First-principles data

rev-vdW-DF2 run on Te (Pm-3m), started as R-3m finished: atomic volume = 32 Å3/atom [experiment: Te (P3121): volume 33.94 Å³/atom (diffraction)]
r2SCAN run on ordered Cd0.5Hg0.5S0.5Te0.5 (P4/mmm, tetragonal), under an applied pressure of 3 GPa finished: atomic volume = 24 Å3/atom
PET-MAD-S 1.6 (machine-learned potential) run on MnP-type PdGe (Pnma) finished: atomic volume = 16 Å3/atom [experiment: volume 15.75 Å³/atom (diffraction)]
r²SCAN+rVV10 run on Mo2SSeTe2 (P-6m2), P-6m2 order with 0% unlike pairs finished: atomic volume = 22 Å3/atom
PBEsol run on Pb3SSeTe (I4mm, tetragonal) finished: atomic volume = 29 Å3/atom
rigid-ion Morse (force field) run on ordered Mg0.8Zn0.2O (R-3m, rhombohedral), -3% isotropic strain within the (10-10) plane finished: atomic volume = 9 Å3/atom
Stillinger-Weber (force field) run on Cd4SSeTe2 (P3m1), -2% uniaxial strain along [0001] finished: atomic volume = 30 Å3/atom
PBE run on AuCu2 (I4/mmm, tetragonal) finished: atomic volume = 14 Å3/atom